When LiMg2Zr2 (I4/mmm) is calculated with PET-OMat-S (machine-learned potential) (remark: doubtful: it relaxed to a cell whose proportions differ from the given one's by over 8%), the volume is 21.0 Å³ per atom.
We ran BEEF-vdW on BiCl6InK2 (R3) and found that its volume is 36.2 Å³ per atom.
We ran DFT-LDA on Br4CsGeRb (I4mm) and found that its volume is 34.6 Å³ per atom.
We ran MACE-MPA-0 (machine-learned potential) on Hf4Si4TaW3 (I-42m) and found that its volume is 17.2 Å³ per atom.
When monoclinic silicon arsenide is calculated with PET-OMat-S+D3(BJ) (machine-learned potential), the volume is 22.0 Å³ per atom.
When Hg5Se2Te3 (R3m) (uniaxial strain ε = +1.5% along [1-100]) is calculated with SevenNet-l3i5 (machine-learned potential), the volume is 34.6 Å³ per atom.
When O4SiSn (Cmmm) ((010) in-plane biaxial strain of +2%) is calculated with MACE-MPA-0 (machine-learned potential), the volume is 10.6 Å³ per atom.
We ran MACE-MPA-0 (machine-learned potential) on HgMg2STe2 (Imm2) and found that its volume is 31.8 Å³ per atom.
We ran GGA-PBEsol on KLi2RbSe2 (P4mm) and found that its volume is 24.9 Å³ per atom.
We ran GGA-PBEsol on Cu2Mg3Zn (Cmmm) and found that its volume is 15.7 Å³ per atom.
We ran r²SCAN on BiCs2LaTe4 (P2/m) and found that its volume is 42.8 Å³ per atom.
We ran HISS on Ga3Al2N4P (R3m) and found that its volume is 12.3 Å³ per atom.
When beta-lead dioxide is calculated with DFT-LDA, the volume is 13.6 Å³ per atom. Measurements on it find a volume of 13.88 Å³/atom (diffraction).
We ran PET-MAD-S 1.6+D3(BJ) (machine-learned potential) on Ge2HgMgP4 (I-4) and found that its volume is 21.9 Å³ per atom.
We ran HSE on InOSr3 (Pm-3m) ((001) in-plane biaxial strain of +1%) and found that its volume is 28.4 Å³ per atom.
When AuNiRhTa (I-4m2) is calculated with GGA-PBEsol, the volume is 14.4 Å³ per atom.
When wakefieldite (yttrium orthovanadate) (uniaxial strain ε = +1% along [001]) is calculated with GGA-PBEsol, the volume is 13.2 Å³ per atom. When unstrained YVO4 (I41/amd) is measured, the volume is 13.28 Å³/atom (diffraction).
When omega-zirconium (P6/mmm) is calculated with EAM (force field), the volume is 23.4 Å³ per atom. When Zr (Im-3m) is measured, the volume is 23.72 Å³/atom (diffraction).
When F3Na3O3W (R3) (uniaxial strain ε = +1.2% along [0001]) is calculated with PET-MAD-S 1.6 (machine-learned potential), the volume is 13.2 Å³ per atom.
We ran HSE on Ba2LaO6Ta (C2/m) and found that its volume is 16.1 Å³ per atom.
We ran MACE-MPA-0 (machine-learned potential) on cesium nitrate (CsNO3) (R3m) and found that its volume is 22.6 Å³ per atom. As measured, CsNO3 (P31) has a volume of 18.00 Å³/atom (diffraction).
We ran r²SCAN on AlMo (Cmcm) and found that its volume is 15.1 Å³ per atom.
When ZrTiCo2Cu2In2 (P-4m2) (-0.8% biaxial strain in the (110) plane) is calculated with r²SCAN+SOC, the volume is 14.9 Å³ per atom.
When GeK2O4Zn (I-4) is calculated with BLYP+U, the volume is 16.4 Å³ per atom.